Calculated properties

Task: estimate the AM05 result for CoAuAgIn (I-4m2) (P = 6 GPa).
Answer: density of states N(E) averaged over approximately E_F ± 0.4 eV 0.786 states/eV per atom and maximum local spin moment 1.060 Bohr magnetons

Task: estimate the r2SCAN result for TaRu₇ (Fm-3m).
Answer: volume 14.1 Å³ per atom

Q: What does PBEsol give for Ni₃Co₃Ga₂ (Pmmm) (under biaxial strain of +2.4% in the (001) plane)?
A: The distance from gallium to the furthest atom in its first coordination sphere is 2.562 Å and the lattice strain Δd/d_0 of the (001) planes is -3.197 %.

Q: What does PBEsol give for IrRh2Fe3Pd2 (Fmmm)?
A: The density is 12.19 g/cm³, the average nearest-neighbour interatomic distance is 2.654 Å, the a-axis length is 7.488 Å, the unit-cell parameter b is 7.525 Å, the unit cell dimension c is 7.526 Å and the mean bond length between the Pd site and its 12 nearest neighbours is 2.656 Å.

Task: estimate the SCAN result for Ba₃OsSb₂O₆ (P-3m1).
Answer: density of states N(E) averaged over approximately E_F ± 0.4 eV 0.357 states/eV per atom

Task: estimate the SevenNet-l3i5 (machine-learned potential) result for Ti₂Al₇ (Fmmm).
Answer: formation energy -0.27 eV per atom

Task: estimate the PET-MAD-S 1.6 (machine-learned potential) result for CsCuSe (P6₃/mmc).
Answer: Hill shear modulus 21.77 GPa, VRH-averaged elastic modulus E 53.91 GPa, single-crystal elastic constant C11 78.63 GPa, single-crystal elastic constant C12 26.40 GPa, single-crystal elastic constant C13 13.01 GPa and single-crystal elastic constant C33 55.30 GPa

Task: estimate the MACE-MPA-0 (machine-learned potential) result for Ga₃Al₅Sb₇As (R3m).
Answer: compression modulus 53 GPa

Q: What does SOGGA give for ordered In₀.₅Ga₀.₅Bi (C2/m) (under biaxial strain of +1.6% in the (001) plane)?
A: The density of states N(E) averaged over approximately E_F ± 0.2 eV is 0.414 states/eV per atom.

Q: What does HISS give for ScRhSnAl4 (P4/mmm)?
A: The calculated band gap is 0.00 eV.

Q: What does MACE-MPA-0 (machine-learned potential) give for In₅SnAsP₂Te (P1)?
A: The formation energy is -0.18 eV per atom.

Task: estimate the r2SCAN+D3(BJ) result for Cd₂Al₂S₂Se₃ (P-3m1).
Answer: harmonic mean of the directional hole effective masses 0.493 m_0

Q: What does r2SCAN give for Mg₂TiS₄ (P-3m1)?
A: The average electron effective mass is 0.65 m_0.

Q: What does LDA+U+SOC give for LaLuO₃ (P2/c)?
A: The calculated direct band gap is 3.704 eV.
Measurements on LaLuO3 (Pnma) find an optical gap of 5.6 eV (at an unstated temperature, on a single crystal).

Q: What does r2SCAN give for In₃Ga₄AlN₈ (Pm)?
A: The a-axis length is 5.387 Å, the unit-cell parameter b is 3.300 Å, the unit cell dimension c is 11.52 Å, the density is 6.182 g/cm³, the average nearest-neighbour interatomic distance is 1.966 Å and the conventional unit cell angle β is 90.17 °.

Task: estimate the MS0 result for Cs4Au2PBi (Amm2).
Answer: average electron effective mass 0.53 m_0

Q: What does HSE06 give for HgZn3Se3Te (Imm2)?
A: The formation energy is -0.65 eV per atom.

Q: What does r2SCAN give for CaAuIn (Pnma)?
A: The density of states N(E) averaged over approximately E_F ± 0.4 eV is 0.421 states/eV per atom.

Q: What does PET-OMat-S (machine-learned potential) give for Ba₂SrHgO₄ (P2/m)?
A: The Hill shear modulus is 28.82 GPa, the VRH-averaged elastic modulus E is 72.31 GPa, the isotropic Poisson ratio (VRH) is 0.255, the polycrystalline longitudinal sound velocity is 3.705 km s⁻¹, the transverse elastic wave velocity in the polycrystal is 2.126 km s⁻¹ and the Debye temperature derived from elastic moduli is 257.3 K.

Q: What does SevenNet-0+D3(BJ) (machine-learned potential) give for Al₂TaNbO₈ (Cm) (remark: without LO-TO splitting)?
A: The highest-frequency Γ mode without LO–TO splitting is 923 1/cm.

Task: estimate the rev-vdW-DF2 result for Ca₂MnI₆ (R-3).
Answer: volume 37.5 Å³ per atom

Task: estimate the TM result for Hf₂Al₂NbN₅ (R-3m).
Answer: density of states N(E) averaged over approximately E_F ± 0.2 eV 0.176 states/eV per atom

Task: estimate the rVV10 result for C₇H₅NS₅ (P-1) (uniaxially strained by -0.5% along [100]).
Answer: volume 13.7 Å³ per atom

Q: What does PBEsol+DMFT give for FeSbO4 (I41md)?
A: The largest long-lived d-shell local moment in the paramagnetic state is 4.694 Bohr magnetons and the highest instantaneous on-site magnetic moment of the d electrons is 4.722 Bohr magnetons.